First-principles data

Calculations on Cd<sub>2</sub>HgMgS<sub>4</sub> (I-42m, tetragonal) (-0.8% uniaxial strain along [100]) with PBE0-1/3 yield a calculated energy gap of 3.40 eV.

With MACE-MPA-0+D3(BJ) (machine-learned potential), we obtain for MgO<sub>4</sub>TiZn (Cm, monoclinic) (remark: without LO-TO splitting) a highest optical phonon frequency at Γ of 707 cm-1.

Calculations on Al<sub>2</sub>BaBi<sub>2</sub>O<sub>7</sub> (R32, rhombohedral) with r²SCAN-L yield a formation energy per atom of -2.40 eV per atom.

With PET-OMat-S (machine-learned potential), we obtain for Mn<sub>2</sub>RuZnC (No. 123) (remark: not the ground state) a formation energy per atom of -0.05 eV per atom.

With DFT (LDA), we obtain for BaP<sub>3</sub>W (C2/m, monoclinic) (remark: doubtful: it includes the strain energy of another functional's geometry) a formation energy per atom of -0.41 eV per atom.

Calculations on BrF<sub>3</sub>Ge (Cmc2<sub>1</sub>, orthorhombic) (at 3 GPa) with optB88-vdW (remark: doubtful) yield a m<sub>h</sub>* (harmonic average over directions) of 2.114 m_e.

Calculations on C11H24Cl6In2Te2 (P-1) with r²SCAN+D3(BJ) yield a m<sub>h</sub>* (harmonic average over directions) of 3.532 m_e.

With DFT-PBEsol, we obtain for Bi<sub>2</sub>P<sub>2</sub>TaTi<sub>3</sub> (P3m1, trigonal) (remark: without LO-TO splitting) a highest optical phonon frequency at Γ of 429 cm-1.

Calculations on Au<sub>3</sub>Ti (Pm-3m, cubic) with r²SCAN+SOC yield a net spin moment of 0.49 μB/atom.

With PET-MAD-S 1.6 (machine-learned potential), we obtain for CGeSi<sub>6</sub> (Amm2, orthorhombic) (+1.5% uniaxial strain along [001]) a strain energy E<sub>s</sub> of 1.632 meV/atom and a uniaxial stress σ (positive in tension) of 1.979 GPa.

Calculations on Li3PO4 (I-42m) with DFT-HSE06 yield a calculated min. direct gap of 8.593 eV. In the lab, Li3PO4 (γ, Pnma) shows a band gap of 8.0 eV (single crystal).

Calculations on RhTi<sub>3</sub>W<sub>2</sub> (I4/mmm, tetragonal) (I4/mmm order with 67% unlike pairs) with OFR2 (remark: doubtful: it includes the strain energy of another functional's geometry) yield a relative energy vs. P4/mmm ordering of 17.20 meV/atom.

Calculations on Pb<sub>4</sub>Se<sub>4</sub>TeZn (I4mm, tetragonal) with DFT-HSE06 yield a calculated energy gap of 0.78 eV.

Calculations on L12 TaCo3 (Pm-3m) (+1.5% uniaxial strain along [111]) with EAM (force field) yield a volume per atom of 12.4 Å³ per atom. Experimentally, unstrained TaCo3 (Pm-3m) has a volume of 12.36 Å³/atom (diffraction).

Calculations on Al<sub>2</sub>Fe<sub>5</sub>Ga (I4/mmm, tetragonal) with DFT-PBEsol yield a calculated energy gap of 0.00 eV.

Calculations on KNaSr2Cl6 (R3) (-2.4% biaxial strain in the (10-10) plane) with DFT-PBEsol yield a volume per atom of 29.8 Å³ per atom.

Calculations on hexagonal close-packed ruthenium (+1.6% biaxial strain in the (0001) plane) with DFT-r2SCAN yield a lattice parameter along the a axis of 2.750 Å, a unit-cell edge length c of 4.231 Å, a ρ<sub>calc</sub> of 12.11 g/cm^3, an average nearest-neighbour interatomic distance of 2.645 Å, a shortest Ru–neighbor distance in the first coordination shell of 2.645 Å and a distance from Ru to its farthest first-shell neighbor of 2.750 Å. When unstrained Ru (P63/mmc) is measured, a = 2.7, c = 4.27 Å. When unstrained Ru (hexagonal, P63/mmc) is measured, the density is 12.3 g/cm³ (298 K).

With DFT-r2SCAN, we obtain for FeHfNi<sub>6</sub> (P4/mmm, tetragonal) (-1% uniaxial strain along [001]) a mean density of states in a window of roughly ±0.2 eV centred on E<sub>F</sub> of 0.528 states/eV per atom, a spin polarization around the Fermi energy of -63.64 % and a largest on-site spin moment of 3.264 Bohr magnetons.

With SG4, we obtain for Pt4Ag3Sn (I4/mmm) a formation energy per atom of -0.16 eV per atom.

With DFT-HSE06, we obtain for AuIn<sub>3</sub>N<sub>4</sub>Sr<sub>4</sub> (I4mm, tetragonal) (+1.5% biaxial strain in the (001) plane) a mean density of states in a window of roughly ±0.4 eV centred on E<sub>F</sub> of 0.205 states/eV per atom.

Calculations on SnSe2 (Pa-3) with SevenNet-l3i5 (machine-learned potential) (remark: doubtful: it includes the strain energy of another functional's geometry) yield a total energy with respect to the I4/mcm structure of 5.98 meV/atom.

With DFT-HSE06, we obtain for AgAl<sub>5</sub> (P-3m1, trigonal) (remark: doubtful: it includes the strain energy of another functional's geometry) a formation energy per atom of -0.01 eV per atom.

With DFT-PBEsol, we obtain for CuSbSr (P6<sub>3</sub>/mmc, hexagonal) a mean density of states in a window of roughly ±0.2 eV centred on E<sub>F</sub> of 0.175 states/eV per atom.

Calculations on C<sub>2</sub>H<sub>2</sub>BClF<sub>3</sub>N (P-1, triclinic) (at 1 GPa) with r²SCAN+D3(BJ)-ATM (remark: doubtful) yield a m<sub>h</sub>* (harmonic average over directions) of 4.392 m_e.